Computed values

[HSE] CdHgSeTe in Pmc21: ΔHf = -0.48 eV atom⁻¹
[HSE] AsBa3Na3Sb2, (10-10) thin film, film thickness ~7 Å, plane indexed on the ordered lattice, Ca replacing the outermost Ba atoms: calculated smallest direct gap = 0.626 eV
[LDA] tetragonal Au2InZn2 in P4/mbm: N(E) within ~0.4 eV of EF = 0.295 states/eV per atom
[HSE] 211 MAX phase vanadium aluminium carbide, point defect Si_C, 1-in-8 replacement (remark: doubtful: it includes the strain energy of another functional's geometry): energy of substitution = 4.34 eV
[GGA-PBEsol] rhombohedral CuRu3Ta2Ti2 in R3m: cell volume per atom = 14.8 Å³/atom
[PET-MAD-S 1.6 (machine-learned potential)] tetragonal Pd4Sc5Zn in P4/mmm: isotropic shear modulus μ (Hill approximation) = 37.91 GPa, E_Hill = 100.1 GPa, elastic stiffness c11 = 136.9 GPa, elastic stiffness c12 = 71.13 GPa, elastic stiffness c13 = 72.36 GPa, elastic stiffness c33 = 131.0 GPa
[OFR2] tetragonal NiPdRh8Ti6 in I4/mmm (remark: doubtful: the average over energy may be far from the value at the Fermi level itself, and can even change the other way): N(E) within ~0.4 eV of EF = 0.732 states/eV per atom
[GGA-PBEsol] tetragonal Ca6Se8Y in I4/mmm, point defect Cd_Ca, 1-in-12 replacement: energy of substitution = 3.37 eV
[LDA] cubic InNiSn in F-43m (remark: doubtful: it includes the strain energy of another functional's geometry): ΔH_mix relative to NiSn2 (Fm-3m) and NiIn2 (Fm-3m) = -33.03 meV per atom
[SevenNet-0 (machine-learned potential)] HfTaSSe3 in P3m1, neutral Ta interstitial, 24-atom cell, from the pure elements (remark: doubtful: it includes the strain energy of another functional's geometry): formation enthalpy = -0.08 eV
[GGA-PBEsol] tetragonal AlCd2CuS4 in I-4: hole conductivity effective mass (directional harmonic mean) = 0.448 m_e, isotropic shear modulus μ (Hill approximation) = 24.71 GPa, E_Hill = 66.72 GPa, elastic stiffness c11 = 95.95 GPa, elastic stiffness c12 = 65.09 GPa, elastic stiffness c13 = 63.85 GPa
[r²SCAN] BiGe2HfO8, (100) thin film, around 10 Å in thickness: work function φ = 6.95 eV
[r²SCAN] cementite-type CCr3(010) surface, film 9.9 angstroms in thickness: N(E) within ~0.2 eV of EF = 0.955 states/eV per atom
[rev-vdW-DF2] Au4Sn3 in I-43d, Bi substituting for Sn, 1 in 12: N(E) within ~0.4 eV of EF = 0.367 states/eV per atom
[r²SCAN] monoclinic Fe3Li4NbO12 in P2, point defect Ru_Fe (site 2 of 3), 1-in-6 replacement (remark: not the ground state): total spin magnetic moment of the cell = 18 μB, maximum atom-resolved spin moment = 2.383 μB
[r²SCAN] Co in P6/mmm: N(E) within ~0.2 eV of EF = 0.707 states/eV per atom, avg. Fermi velocity vF = 3.765 10⁵ m/s, near-EF spin polarization = -64.97 %, maximum atom-resolved spin moment = 1.825 μB; vs observed: Co (P63/mmc): ordered moment = 1.71 μB (powder, for Co)